Computed values

| Formula | Space group | System | Functional | Volume per atom [Å^3/atom] | expt. |
|---|---|---|---|---|---|
| Ta4WN5 | P-6m2 | ε_[0001] = +2%, uniaxial | GGA-PBEsol | 11 | - |
| HfZr2Ni3Al3 | Amm2 | - | MACE-MPA-0 (machine-learned potential) | 16 | - |
| Ti5CN4 | I4/m | - | r²SCAN | 10 | - |
| Pb2ZrTiO6 | P4/mmm | started as Cmmm | GGA-PBE | 14 | - |
| rock-salt HfC | Fm-3m | ε_[001] = +1.5%, uniaxial | r²SCAN | 13 | - |
| Ni4AuCuSn2 | R-3m | under biaxial strain of +3% in the (0001) plane | GGA-PBEsol | 14 | - |
| orthorhombic tridymite (SiO2) | C2221 | -2% biaxial strain in the (001) plane | r²SCAN | 14 | unstrained SiO2 (C2221): volume = 15.08 Å³/atom (diffraction) |
| In2AgF3 | P-3m1 | - | GGA-PBEsol | 17 | - |
| AlBAs2 | Pmma | - | LDA | 20 | - |
| CaIrO3-type MgGeO3 | - | - | SevenNet-l3i5+D3(BJ) (machine-learned potential) | 9 | MgGeO3 (C2/c): volume = 10.88 Å³/atom (293 K, diffraction) |
| FeB2 | Pnma | under biaxial strain of -2% in the (010) plane | PET-OMat-S+D3(BJ) (machine-learned potential) | 7 | unstrained FeB2 (P6/mmm): volume = 8.12 Å³/atom (diffraction) |
| NbSbBr | P3m1 | +0.5% biaxial strain in the (0001) plane | vdW-DF-cx | 24 | - |
| In2GaAlSb4 | Cm | under biaxial strain of +1.5% in the (001) plane | LDA | 31 | - |
| Ge | - | - | GGA-PBE | 24 | volume = 22.63 Å³/atom (298 K, diffraction) |
| paraelectric LiNbO3 | R-3c | - | GGA-PBE | 11 | volume = 10.29 Å³/atom (diffraction) |
| ordered ZnS0.5Se0.5 | P-4m2 | under biaxial strain of +1.5% in the (001) plane | r²SCAN | 21 | - |